Calculated properties

crystal, space group, system, expt., functional, remark, result
bismuth arsenide, "P63mc, #186", -, -, DFT (PBE), -, cell volume per atom 36 Å3/atom
Al3InP4, P-43m, -, -, GFN1-xTB (tight binding), -, cell volume per atom 23 Å3/atom
Sn3Ge4Si3, "Cm, #8", biaxially strained by +1% in the (11-20) plane, -, DFT (r2SCAN), -, longest Sn–neighbour distance in the first coordination sphere 2.675 Å; out-of-plane strain normal to (11-20) -0.557 %
PbCaRu2O6, "I-42m, #121", -, -, DFT (PBEsol), -, density of states N(E) averaged over approximately EF ± 0.2 eV 0.657 states/eV per atom; DOS spin polarization near EF -31.62 %; largest local magnetic moment (spin contribution) 1.000 μ_B
MgGeN2, R-3m, +1.6% uniaxial strain along [0001], "MgGeN2 (Pna21): band gap 4.28 eV (film, optical transmittance)", GW (G0W0 from PBE), -, calculated Eg (direct) 3.742 eV
Ti4NbN5, R-3m, -0.8% uniaxial strain along [0001], -, DFT (r2SCAN), -, cell volume per atom 10 Å3/atom
TiNbMoSi6, P2, -, -, MACE-MPA-0 (machine-learned potential), -, Hill shear modulus 145.2 GPa; modulus of elasticity (Hill average) 356.5 GPa; νH 0.228; polycrystalline longitudinal sound velocity 8.808 km/s; shear sound speed (polycrystalline) 5.229 km/s; elastic Debye temperature θD 713.9 K
Al4Se3S, -, freestanding sheet, -, DFT (r2SCAN), -, average distance from each atom to its closest neighbor 2.397 Å; thickness between the outermost atoms 4.904 Å; a-axis lattice constant 3.709 Å; length of lattice vector b 6.418 Å; average of the 4 shortest interatomic distances from the Al site 2.456 Å
ZrSe2, P21/c, -, ZrSe2 (P-3m1): smallest direct gap 1.61 eV, hybrid DFT (HSE06), -, calculated Eg (direct) 1.425 eV
WMoS2Se2, P-6m2, +2.4% biaxial strain in the (0001) plane, -, rev-vdW-DF2, -, cell volume per atom 20 Å3/atom
AlWN2, P-3m1, -, -, PET-OMat-S (machine-learned potential), -, elastic stiffness c44 201.0 GPa; νH 0.236; polycrystalline longitudinal sound velocity 7.370 km/s; shear sound speed (polycrystalline) 4.332 km/s; elastic Debye temperature θD 677.9 K
ScTlMo2O8, "P-3m1, #164", "ε_[0001] = -2.4%, uniaxial", -, DFT-LDA, -, hole conductivity effective mass (directional harmonic mean) 1.157 m0
PtInAl, "F-43m, #216", -, -, DFT (r2SCAN), -, formation energy per atom -0.7 eV/atom
RuWO5, "I4mm, #107", under 3 GPa, -, PET-OMat-S (machine-learned potential), -, cell volume per atom 17 Å3/atom
NaLiBi2O6, "Cmmm, #65", -, -, MACE-MPA-0 (machine-learned potential), without LO-TO splitting, highest-frequency Γ mode without LO–TO splitting 598 cm⁻¹
Fe3Co2Ni, P-3m1, -, -, DFT (r2SCAN), -, net spin moment 2.2 μ_B/atom
Ag2TaNbO6, "R-3, #148", -, -, MACE-MPA-0+D3(BJ) (machine-learned potential), -, lowest ω_opt(Γ) (< 0 if imaginary) -93.82 cm⁻¹
In3Al, P4/mmm, -, -, DFT (r2SCAN), -, cell volume per atom 24 Å3/atom
HfSi5N8, "Pm, #6", -, -, GLLB-SC, -, calculated Eg (direct) 5.195 eV
Si5GeN8, "Pm, #6", biaxially strained by -1.6% in the (100) plane, -, GFN1-xTB (tight binding), -, cell volume per atom 11 Å3/atom
Al3NPAs, "P3m1, #156", biaxially strained by -0.8% in the (0001) plane, -, hybrid DFT (HSE06), -, calculated band gap 0.0 eV
Mg2GeSiN4, "Pc, #7", -, -, DFT (PBEsol), -, "a-axis lattice constant 5.086 Å; length of lattice vector b 5.387 Å; c 8.275 Å; crystal density 3.806 g/cc; average distance from each atom to its closest neighbor 1.843 Å; ∠(a, c) of the conventional cell 127.8 degrees"
MnFeSSe, -, "freestanding sheet, uniaxially strained in-plane by -2.4%, normal to a shortest lattice vector", -, DFT (PBEsol), doubtful, in-plane transverse strain 0.425 %
ZrTi5N6, "C2/m, #12", -, -, DFT (PBE), -, lowest ω_opt(Γ) (< 0 if imaginary) 163.9 cm⁻¹
NbReSSe3, "P3m1, #156", -, -, PBE+D3(BJ), -, cell volume per atom 20 Å3/atom
As4S3Se3, -, freestanding sheet, -, PBE+D4, doubtful, CBM depth below vacuum 4.3 eV
GaAlNAs, P3m1, +2% biaxial strain in the (0001) plane, -, DFT (PBE), -, calculated band gap 0.0 eV
indium monotelluride, "P63/mmc, #194", -, -, PET-OMAD-S+D3(BJ) (machine-learned potential), -, lowest ω_opt(Γ) (< 0 if imaginary) 20.41 cm⁻¹
MgO, Fm-3m, "-2.4% uniaxial strain along [111], other dimensions held", "unstrained MgO (Fm-3m): refractive index 1.736 (mean index); unstrained MgO (rocksalt, Fm-3m): electronic permittivity 2.95 (single crystal, 295 K, infrared reflectance)", PBE+D3(BJ), -, average electronic part of the relative permittivity 3.129; mean long-wavelength refractive index 1.769; birefringence n∥ − n⊥ relative to the optic axis -0.009
HgCl, I4/mmm, -2% biaxial strain in the (100) plane, -, rev-vdW-DF2, -, me* 0.47 m0
BiCuSeO, "P4/nmm, #129", biaxially strained by -1% in the (110) plane, -, DFT (PBEsol), -, out-of-plane strain normal to (110) 0.877 %
WMoS4, -, "freestanding sheet, strained +1% along both in-plane axes", -, DFT (PBE), without LO-TO splitting, highest-frequency Γ mode without LO–TO splitting 442 cm⁻¹